Simulation summary

Task: estimate the MACE-MPA-0 (machine-learned potential) result for rhombohedral germanium(II) sulfide [R3m].
Answer: atomic volume 21 A^3/atom
In the lab, GeS (Pnma) shows a volume of 20.48 Å³/atom (diffraction).

Task: estimate the HSE06@PBE result for a rhombohedral cesium dichloroiodate(11-20) slab [R-3m] (15.0 Å film).
Answer: electron affinity (EA) 3.2 eV

Q: What does PBE+D3 give for a neutral vacant O site (site 6 of 6) in monoclinic Mg2Ga3AlO8 [Cm] (28-atom cell, from the pure elements) (remark: doubtful: it includes the strain energy of another functional's geometry)?
A: The ΔE_f is 4.6 eV.

Task: estimate the DFT (PBE) result for a monoclinic VMoGe4(100) slab [P21/m] (12.6 Å film) (remark: doubtful: it includes the strain energy of another functional's geometry).
Answer: surface formation energy 1.7 J m-2

Q: What does r2SCAN meta-GGA give for tetragonal ThPt2Si2 [P4/nmm]?
A: The atomic volume is 18 A^3/atom.

Task: estimate the r²SCAN+SOC result for a β-Sn-type indium monoantimonide(100) slab (14.5 Å film).
Answer: E_vac − E_F 4.3 eV
In the lab, InSb (F-43m) shows a work function of 4.77 eV (300 K, photoelectric emission).

Q: What does PBEsol+D3(BJ) give for the (100) surface of Ag2GeS3 [Cmc21] (5.8 Å film) (remark: doubtful: it includes the strain energy of another functional's geometry)?
A: The surface formation energy is 0.5 J m-2.

Task: estimate the DFT-LDA result for cubic nickel diarsenide [Fm-3m].
Answer: DOS within ~0.2 eV of E_F 0.290 states/eV per atom

Task: estimate the WC result for a hexagonal trisodium bismuthide(0001) slab [P63/mmc] (9.6 Å film).
Answer: E_vac − E_VBM 2.8 eV

Q: What does DFT-LDA give for As substituting for Se (next to 1 Hf and 2 Ta) in a sheet of HfTaPtSe6 (1 in 18)?
A: The ΔE_sub is 1.0 eV.

Task: estimate the DFT (PBEsol) result for rhombohedral Ga2NAs [R3m].
Answer: atomic volume 17 A^3/atom

Q: What does AM05 give for a neutral vacant O site (next to 2 Ge and 1 Si) in orthorhombic ordered Ge0.5Si0.5O2 [Cmmm] (24-atom cell, from the pure elements) (remark: doubtful: it includes the strain energy of another functional's geometry)?
A: The ΔE_f is 4.3 eV.

Task: estimate the DFT (PBE) result for rhombohedral CoFe [R-3m].
Answer: ρ × λ parallel to the c axis 7.597 10⁻¹⁶ Ω m²

Q: What does DFT (PBE) give for orthorhombic ScBiO2Se [Cmcm] (remark: doubtful: the cell and its end members may not have kept one structure)?
A: The alloy formation enthalpy from the I4/mmm parent compounds Bi2O2Se and Sc2O2Se is 33.55 meV atom⁻¹.

Q: What does AM05 give for a monoclinic ordered W0.5Mo0.5Si2(100) slab [C2/m] (15.6 Å film) (remark: doubtful: it includes the strain energy of another functional's geometry)?
A: The surface formation energy is 2.9 J m-2.

Task: estimate the PET-OMat-S (machine-learned potential) result for an orthorhombic ordered PtGe0.5Si0.5(100) slab [Pmn21] (9.1 Å film).
Answer: surface formation energy 1.2 J m-2